Q: What does MACE-MPA-0 (machine-learned potential) give for tetragonal Ag2RbCsF6 (P4/mmm, tetragonal) (P4/mmm-ordered, unlike-pair fraction 33%)?
A: The mean atomic volume is 18.0 Å³ per atom.

Q: What does PBEsol give for Pb2Zn2SeSTe2 (P3m1)?
A: The harmonic average of the effective mass of holes over crystal directions is 0.489 m0.

Task: estimate the rev-vdW-DF2 result for trigonal PtZrS2Se2 (P-3m1, trigonal) (cell parameters taken from TiPtS2Se2).
Answer: average nearest-neighbour interatomic distance 2.523 angstrom and ⟨d⟩ from the Zr site to its 6 NNs 2.553 angstrom

Q: What does PBE give for HgZnSn2O6 (R3) (+1.2% biaxial strain in the (0001) plane)?
A: The strain energy is 3.088 meV atom⁻¹ and the half-trace of the in-plane stress tensor (compression negative) is 3.457 GPa.

Q: What does PBEsol give for alpha-BiLi?
A: The DOS within ~0.2 eV of EF is 0.320 states/eV per atom, the ⟨vF⟩ is 13.16 10⁵ m/s, the Voigt–Reuss–Hill shear modulus is 14.79 GPa, the VRH Young's modulus is 39.45 GPa, the C11 is 97.48 GPa and the C12 is 19.98 GPa.

Q: What does PBE give for Ti3Cr2N5 (C2/m)?
A: The theoretical bandgap is 0.00 eV.

Q: What does LDA give for orthorhombic CoYSrO4 (Cmmm, orthorhombic) (Amm2-ordered, unlike-pair fraction 67%)?
A: The maximum local spin moment is 0.530 μB.

Task: estimate the WC result for hexagonal CaHCl (P63/mmc, hexagonal).
Answer: formation energy -1.66 eV atom⁻¹
In experiments on CaHCl (P4/nmm), the formation enthalpy is -504.2 kJ/mol (at 298 K).